compound; space group; system; theory; result; lab value
Ti₂Rh; I4/mmm, No. 139; -; AM05; cell volume per atom 14.8 Å3/atom; -
Sc₂NiBi; Amm2, No. 38; -; PBEsol; bulk elastic modulus 87 GPa; -
MgNiCuSn; F-43m, No. 216; -; PBEsol; electrical resistivity at 300 K 10.0 uOhm cm; -
LaHfBiO₆; P312, No. 149; -; HSE06; theoretical E_g (direct) 3.772 eV; -
NaGeNO; Pmmn, No. 59; -; HSE06; electron effective mass 0.26 mₑ; -
L12 Pd3Sn; Pm-3m; +0.75% biaxial strain in the (111) plane; HSE06; cell volume per atom 16.2 Å3/atom; unstrained Pd3Sn (Pm-3m): volume 15.71 Å³/atom (diffraction)
RbBiSe₂; R-3m, No. 166; -; r2SCAN; theoretical E_g (direct) 1.802 eV; -
InBNP; P3m1; at 2.5 GPa; r2SCAN; cell volume per atom 13.6 Å3/atom; -